With SevenNet-0 (machine-learned potential), we obtain for a zirconium-on-bismuth substitution (Zr_Bi) in SnBiSbTe4 (R3m) (substituted fraction x = 1/4) (remark: doubtful: it includes the strain energy of another functional's geometry) an energy of substitution of -1.24 eV. With MACE-MPA-0+D3(BJ) (machine-learned potential), we obtain for a chlorine-on-selenium substitution (Cl_Se) (site 4 of 7) in ordered AlSe0.875S0.125 (P3m1) (substituted fraction x = 1/28) an energy of substitution of -0.14 eV. Calculations on Cd4HgZnSe3Te3 (Cm) with AM05 (remark: doubtful: the gap is so narrow that the bands may be inverted) yield a directionally averaged hole effective mass (harmonic mean) of 0.108 m_e. Calculations on the (010) surface of TaW3Si8 (Cmmm) (7.9 Å film) with LDA yield a near-Fermi-level density of states (DOS, window half-width ≈ 0.2 eV) of 0.606 states/eV per atom. With MACE-MPA-0 (machine-learned potential), we obtain for WTiO4(100) surface (Pmn21) (7.1 Å slab) a specific surface energy of 1.21 J/m². With LDA, we obtain for a two-dimensional (2D) nanosheet of ordered W0.5Mo0.5S2 (Cm) (2 ML) a computed lowest direct band-gap energy E_dir of 1.642 eV. Experimentally, bulk W0.5Mo0.5S2 (alloy, P63/mmc) has a smallest direct gap of 1.85 eV (photoluminescence). With PET-MAD-S 1.6 (machine-learned potential), we obtain for FeSi-type OsSi(001) surface (9.6 Å slab) a specific surface energy of 3.13 J/m². Calculations on ordered CdS0.5Se0.5(11-20) surface (P3m1) (6.3 Å slab) with PBEsol yield a conduction band minimum below the vacuum level of 4.06 eV. Calculations on a neutral indium interstitial (In_i) in In5NAs4 (Cm) (30 atoms per supercell) with r2SCAN yield a maximum change in position of a host atom of 3.152 Å. Calculations on ordered Cd0.25Zn0.75O(11-20) surface (P3m1) (8.4 Å slab) with PBE yield a computed lowest direct band-gap energy E_dir of 0.968 eV. Experiment gives Cd0.25Zn0.75O (alloy, P63mc) a band gap of 2.46 eV (film, near-band-edge luminescence). With PBE+D3(BJ), we obtain for a bismuth-on-tin substitution (Bi_Sn) in WSnSe4 (P-6m2) (substituted fraction x = 1/4) an energy of substitution of 0.52 eV. With r2SCAN, we obtain for Cd3S2Se (C2/m) an average distance from Se to its 6 nearest neighbors of 2.815 Å.